Computed values

Compound & Symmetry & Theory & Modulus of elasticity in shear [GPa] & Young's modulus [GPa] & experimental value \\
\hline
NaTa$_4$Ni$_{20}$Cu$_4$Te$_4$ & P4/mmm, #123 & r²SCAN+rVV10 & 30 & 80 & - \\
Cs$_6$Rb$_8$Si$_4$Te$_3$F$_{24}$ & R$\bar{3}$m, #166 & DFT-r2SCAN & 6 & 16 & - \\
ScZr$_3$C$_2$ & P$\bar{3}$m1, #164 & DFT-r2SCAN & 70 & 175 & - \\
Ta$_2$Ge$_2$C & P6$_3$/mmc, #194 & DFT-r2SCAN & 73 & 192 & - \\
Co$_7$NiSi$_{16}$ & Fm$\bar{3}$m, #225 & DFT-r2SCAN & 81 & 214 & - \\
Ag3(SO4)4 & P-1 & DFT-r2SCAN & 8 & 20 & - \\
Ta29AsN50 & Amm2 & DFT-r2SCAN & 107 & 280 & - \\
Y$_2$V$_2$Si$_3$O$_{12}$ & I4$_1$/acd, #142 & r²SCAN+U+rVV10 & 85 & 219 & - \\
Ru4B3 & P63mc & DFT-r2SCAN & 177 & 447 & - \\
langbeinite (sulfate of potash magnesia) & - & DFT-r2SCAN & 39 & 96 & - \\
Sr$_2$NiBON & P4/nmm, #129 & r²SCAN+rVV10 & 66 & 166 & - \\
Sc$_3$Hf$_2$Sn$_3$ & Cmcm, #63 & DFT-r2SCAN & 58 & 144 & - \\
zinc monoselenide & Pm$\bar{3}$n, #223 & r²SCAN+rVV10 & 15 & 41 & ZnSe (F-43m): shear modulus 29.1 GPa, Young's modulus 70.3 GPa (polycrystal, CVD material) \\
NbW2Se2S3Cl & R3m & r²SCAN+rVV10 & 38 & 92 & - \\
yttrium oxyselenide & P$\bar{3}$m1, #164 & DFT-r2SCAN & 68 & 170 & - \\
MnHf29N40 & C2/m & DFT-r2SCAN & 129 & 320 & - \\
LaNi$_4$ & R$\bar{3}$m, #166 & DFT-r2SCAN & 42 & 113 & - \\
Sc$_3$ReC$_4$ & Immm, #71 & DFT-r2SCAN & 136 & 333 & - \\
KBiTeO$_6$ & P312, #149 & DFT-r2SCAN & 24 & 63 & - \\
CaLa2Ga6 & P6/mmm & DFT-r2SCAN & 51 & 121 & - \\
Os$_2$B$_3$ & P6$_3$/mmc, #194 & DFT-r2SCAN & 219 & 545 & - \\
KLiY$_2$Ge$_2$S$_6$ & P2$_1$/m, #11 & r²SCAN+rVV10 & 19 & 47 & - \\
scheelite-type europium(II) tungstate & - & DFT-r2SCAN & 37 & 95 & - \\
K$_{13}$Sc$_{24}$S$_{40}$ & Cm, #8 & r²SCAN+rVV10 & 40 & 99 & - \\